Computed values

Within r2SCAN meta-GGA, Ag3Al5S9 [P1] is found to have a volume of 21.6 Å³ per atom.
Within r2SCAN+rVV10, triclinic Ir₄Si₃As₂Te₃ [P1̄] is found to have a volume of 18.6 Å³ per atom.
La3Cu3Sb4 [I-43d] was studied in r2SCAN meta-GGA, where its volume equals 24.2 Å³ per atom.
LaRhGe [P4/nmm] (no spin) was studied in r2SCAN meta-GGA, where its volume equals 22.0 Å³ per atom.
Within r2SCAN meta-GGA, TlNbV2O8 [P21/m] is found to have a volume of 15.1 Å³ per atom.
Within r2SCAN meta-GGA, orthorhombic Pt₅Au [Pmmn] is found to have a volume of 15.7 Å³ per atom.
Within r2SCAN meta-GGA, rhombohedral Ni₂AuSn₄ [R3̄m] is found to have a volume of 19.7 Å³ per atom.
tetragonal Mg₈PtCd₇Sn₁₆P₃₂ [P4̄] was studied in HSEsol, where its volume equals 24.4 Å³ per atom.
Within HSEsol, ZnBeSe2 [Pmn21] is found to have a volume of 19.4 Å³ per atom.
monoclinic SrB₂O₄ [P2₁/c] was studied in r2SCAN+rVV10, where its volume equals 9.9 Å³ per atom. Experiment gives SrB2O4 (Pbcn) a volume of 12.26 Å³/atom (293 K, diffraction).
cubic ScTc₂ [Fd3̄m] was studied in r2SCAN meta-GGA, where its volume equals 16.8 Å³ per atom.
Within r2SCAN meta-GGA, tetragonal Cd₃SiAs₂S₂ [P4̄m2] is found to have a volume of 24.8 Å³ per atom.
Within r2SCAN+rVV10, In13Ge2B2As15S64 [P1] is found to have a volume of 24.5 Å³ per atom.
Within r2SCAN+rVV10, trigonal Hf₄Sb₂Te₃S₈ [P3] is found to have a volume of 29.0 Å³ per atom.
wolframite-type MnMoO₄ was studied in r2SCAN+U, where its volume equals 11.4 Å³ per atom. When MnMoO4 (C2/m) is measured, the volume is 14.23 Å³/atom (diffraction).
tetragonal NaCa₃Dy₂Ru₆AlSi₅ [P4mm] was studied in r2SCAN meta-GGA, where its volume equals 20.4 Å³ per atom.
Within r2SCAN meta-GGA, tetragonal Cs₂Ni(CN)₄ [I4/mcm] is found to have a volume of 21.1 Å³ per atom.
Within r2SCAN meta-GGA, tetragonal NiRh₃ [I4/mmm] is found to have a volume of 13.1 Å³ per atom.
monoclinic HfMo₆S₁₄I₄Br₂Cl₆ [C2] was studied in r2SCAN+D4, where its volume equals 26.8 Å³ per atom.
Mg2SnP2 [P-3m1] was studied in r2SCAN+rVV10, where its volume equals 21.7 Å³ per atom.
triclinic PbCu₇W₈O₃₂ [P1] was studied in r2SCAN+U, where its volume equals 11.6 Å³ per atom.
Ba2Pt2CdZn [P-4m2] was studied in r2SCAN meta-GGA, where its volume equals 26.3 Å³ per atom.
Within r2SCAN meta-GGA, hexagonal TbPdIn [P6̄2m] is found to have a volume of 21.8 Å³ per atom.
Within r2SCANh, monoclinic Sr₅Cu₁₂MnSi₆Se₂₄ [C2] is found to have a volume of 23.4 Å³ per atom.